First-principles data

Within MACE-MPA-0 (machine-learned potential), NiSi2 (Fm-3m) (-1.5% uniaxial strain along [110]) is found to have a volume of 13.4 Å³ per atom. Experimentally, unstrained NiSi2 (Fm-3m) has a volume of 13.17 Å³/atom (diffraction).

MnCoPt₃Ni₃ (P-4m2, #115) was studied in DFT (LDA), where its volume equals 12.1 Å³ per atom.

Na₅LiS₆ (Amm2, #38) (-1.5% biaxial strain in the (001) plane) was studied in DFT-r2SCAN, where its volume equals 21.0 Å³ per atom.

WMoP₂Br₂ (P-6m2, #187) (at 4 GPa) was studied in PBE+D3(BJ), where its volume equals 17.1 Å³ per atom.

BiSb (R3m, #160) (+4.5% uniaxial strain along [0001]) was studied in MACE-MPA-0 (machine-learned potential) (remark: doubtful: it relaxed to a cell whose proportions differ from the given one's by over 8%), where its volume equals 35.4 Å³ per atom.

Cd₆Se₅Te (Cm, #8) (+0.75% biaxial strain in the (010) plane) was studied in MACE-MPA-0 (machine-learned potential), where its volume equals 31.6 Å³ per atom.

InAlPAs (P3m1, #156) (+1% biaxial strain in the (0001) plane) was studied in GFN1-xTB (tight binding), where its volume equals 24.1 Å³ per atom.

ZnS (P6₃mc, #186) (+2% biaxial strain in the (0001) plane) was studied in Stillinger-Weber (force field), where its volume equals 20.1 Å³ per atom. Experiment gives unstrained ZnS (16-layer polytype, P63mc) a volume of 19.78 Å³/atom (diffraction).